Simulation summary

crystal  symmetry  system  theory  calculated band gap E_g [eV]  lab value
W3Nb4  -  film with its surfaces parallel to the (0001) planes, about 13 Å thick ({111} on the underlying cubic axes), with Mo for the outermost W  HSE06  0.00  -
Sn5PbTe6  C2/m, monoclinic  (0 1 0) surface plane, 13.4 Å film  HSE06  0.79  -
MnLa2MgO6  R-3, rhombohedral  -  HSE06  4.02  -
AuBa2  I4/mcm, tetragonal  (1 0 0) surface plane, 7.8 Å film  HSE06  0.00  -
FeB-type LaSi  Pnma  (001) surface, 6.0 Å film  r2SCAN  0.00  bulk LaSi (Pnma): band gap 0 eV (a metal, no gap)
SnTa2Se4  Imm2, orthorhombic  (1 0 0) surface plane, 8.5 Å film  vdW-DF2  0.00  -
LaAg2Zn2  I4/mmm  (100) surface, 6.4 Å film  r²SCAN+SOC  0.00  -
GaScMg  P-62m, hexagonal  -  HSE06  0.00  -